| Crystal | Space group | System | experiment | Functional | Remark | Volume per atom [Å3/atom] |
|---|---|---|---|---|---|---|
| monoclinic C$_{5}$H$_{2}$BrI$_{2}$N | P2$_{1}$/c | - | volume 18.93 Å³/atom (299 K, diffraction) | rVV10 | - | 18 |
| tetragonal Co$_{2}$UGe$_{2}$ | I4/mmm | - | volume 15.81 Å³/atom (diffraction) | SevenNet-l3i5 (machine-learned potential) | - | 16 |
| monoclinic C$_{6}$H$_{6}$Se$_{4}$ | P2$_{1}$ | - | - | rVV10 | - | 14 |
| trigonal NbTa$_{5}$ | P$\bar{3}$m1 | uniaxially strained by +0.75% along [0001] | - | SevenNet-l3i5 (machine-learned potential) | - | 18 |
| tetragonal Zn$_{2}$SSe | I$\bar{4}$2d | - | - | PBEsol | - | 21 |
| cubic W$_{2}$NbTa | Fm$\bar{3}$m | - | - | WC | - | 17 |
| B2 PdTi | - | at 2.5 GPa | PdTi (Pm-3m) at ambient pressure: volume 16.08 Å³/atom (diffraction) | r2SCAN-L | - | 16 |
| C6H4BrNO | P21 | - | volume 11.84 Å³/atom (100 K, diffraction) | rVV10 | - | 12 |
| PbHg2Te3 | P-3m1 | - | - | revTPSS | - | 30 |
| monoclinic Hf$_{2}$S$_{3}$ | C2/m | - | - | SCAN | - | 19 |
| triclinic SnZnCu$_{2}$S$_{2}$Se$_{2}$ | P1 | - | - | PET-OMat-S (machine-learned potential) | - | 22 |
| cubic AgCo$_{2}$Nb | Fm$\bar{3}$m | - | - | LAK | - | 14 |
| monoclinic Zn$_{4}$Cd$_{3}$SSe$_{6}$ | Cm | - | - | PET-OMat-S (machine-learned potential) | - | 26 |
| MgZn5O6 | C222 | - | - | rigid-ion Morse (force field) | - | 12 |
| Zn3S2Se | P63mc | at 8 GPa | - | PBEsol | - | 19 |
| trigonal Al$_{2}$In$_{4}$N$_{3}$Sb$_{3}$ | P3m1 | at 0.5 GPa | - | rev-vdW-DF2 | - | 21 |
| monoclinic SnGeBi$_{4}$Te$_{8}$ | Cm | uniaxially strained by +1.5% along [010] | - | rev-vdW-DF2 | - | 34 |
| tetragonal Ti$_{2}$FeSi$_{2}$ | P4/mbm | - | - | r2SCAN | doubtful | 14 |
| ScF3 | P63/mmc | - | ScF3 (Pm-3m): volume 16.15 Å³/atom (300 K, diffraction) | PBEsol | - | 10 |
| monoclinic elemental bromine | C2/m | at 2 GPa | Br (Cmce) at ambient pressure: volume 32.25 Å³/atom (80 K, diffraction) | rVV10 | - | 29 |
| trigonal GaAlCu$_{3}$NiHf$_{2}$ | P3m1 | - | - | r2SCAN | - | 15 |
| Ag2NiAl4 | R-3m | - | - | PET-OMat-S (machine-learned potential) | - | 16 |
| rhombohedral GeBiTe$_{3}$ | R$\bar{3}$ | - | - | PBEsol+D3(BJ) | - | 30 |
| orthorhombic In$_{2}$AsPS$_{6}$ | Imm2 | - | - | optPBE-vdW | - | 26 |